Computed values

r²SCAN run on trigonal Ti₅Mn₇ (space group P3̄m1, trigonal), (112̄2) facet finished: work function = 3.92 eV
HSE06 run on Sr6CdZr(BO3)6 (space group R-3) finished: calculated least direct gap = 5.99 eV
r²SCAN run on trigonal CaMg₂P₂ (space group P3̄m1, trigonal), (101̄1) facet finished: ionization potential = 3.99 eV
r²SCAN run on monoclinic Lu₇Y₈ScO₁₆(O₂)₈ (space group Cm, monoclinic) finished: energy of formation = -3.20 eV per atom
r²SCAN run on In3GeO6 (space group R-3) finished: net moment = 0.00 μB per atom
HSE06 run on Ca3Al2O6 (space group R-3), carriers: electrons finished: least vertical distance from the electrons' band to the next, near its edge, in HSE06, up to 5 eV = 1.42 eV
r2SCAN+rVV10 run on Sc4Sb3S (space group R-3m) finished: energy of formation = -1.34 eV per atom
r2SCAN+rVV10 run on monoclinic ordered Ba₀.₂Sr₀.₈O (space group C2/m, monoclinic), (312̄) facet finished: semilocal electron affinity = 0.53 eV, semilocal ionisation energy = 3.88 eV
r²SCAN run on cubic NaYOsH₆ (space group F4̄3m, cubic) finished: bulk modulus = 74 GPa
PBEsol run on monoclinic PbZrO₄ (space group P2/c, monoclinic) finished: energy of formation = -2.15 eV per atom
r2SCAN+rVV10 run on sulvanite copper niobium sulfide (space group P4̄3m, cubic) finished: elongation of the equilibrium shape = 1, flatness of the equilibrium shape = 1, mean surface energy of the equilibrium shape = 0.684 J/m², formation energy of a 5 nm particle = -0.581 eV per atom
r2SCAN+D4 run on α-germanium(II) telluride (space group R3m, rhombohedral) finished: volume = 28.0 Å³ per atom [expt.: GeTe (Fm-3m): volume 26.81 Å³/atom (diffraction)]
HSE06 run on orthorhombic CaAg₂SiS₄ (space group I222, orthorhombic) finished: volume = 21.5 Å³ per atom
r²SCAN run on trirutile Cr₂WO₆, (110) facet (remark: with the H2O and NH3 split) finished: adsorption energy of H2O on a metal or metalloid ion less that of NH3 = -0.36 eV
r²SCAN run on KPd3Hg2 (space group P6/mmm), (21-30) surface finished: work function = 3.34 eV
r²SCAN run on NdIr2Ge2 (space group P4/nmm) finished: bulk modulus = 169 GPa
the study of a defect in DD-RSH-CAM (in r2SCAN+rVV10's lattice) run on cubic ordered Mg₀.₂₅Cd₀.₇₅S (space group P4̄3m, cubic), Li at the Mg position finished: defect's donor level by DD-RSH-CAM, below the conduction-band bottom = 2.34 eV, defect's acceptor level by DD-RSH-CAM, above the valence-band top = 1.03 eV, defect's deepest level by DD-RSH-CAM, from the nearer band edge = 1.03 eV
r²SCAN run on trigonal HfTiInC (space group P3̄m1, trigonal) finished: net moment = 0.00 μB per atom
PBEsol run on Al5Ge (space group Cmmm), (021) surface finished: work function = 4.20 eV
r²SCAN run on SrBi2O6 (space group P-31m), (0001) surface finished: surface energy = 0.74 J/m²
r2SCAN+rVV10 run on monoclinic TlAuBr₄ (space group C2/c, monoclinic) finished: volume = 31.0 Å³ per atom
r²SCAN run on orthorhombic SnSb₂O₆ (space group Pnma, orthorhombic), no spin finished: volume = 13.3 Å³ per atom
r²SCAN run on monoclinic Y₄Al₂O₉ (space group P2₁/c, monoclinic), (001) facet finished: surface energy = 1.40 J/m²
r²SCAN run on orthorhombic DyAg₇Al₅ (space group Imm2, orthorhombic) finished: density = 7.74 g/cm³, energy above competing phases = -10 meV/atom, states at Fermi level = 0.31 per eV per atom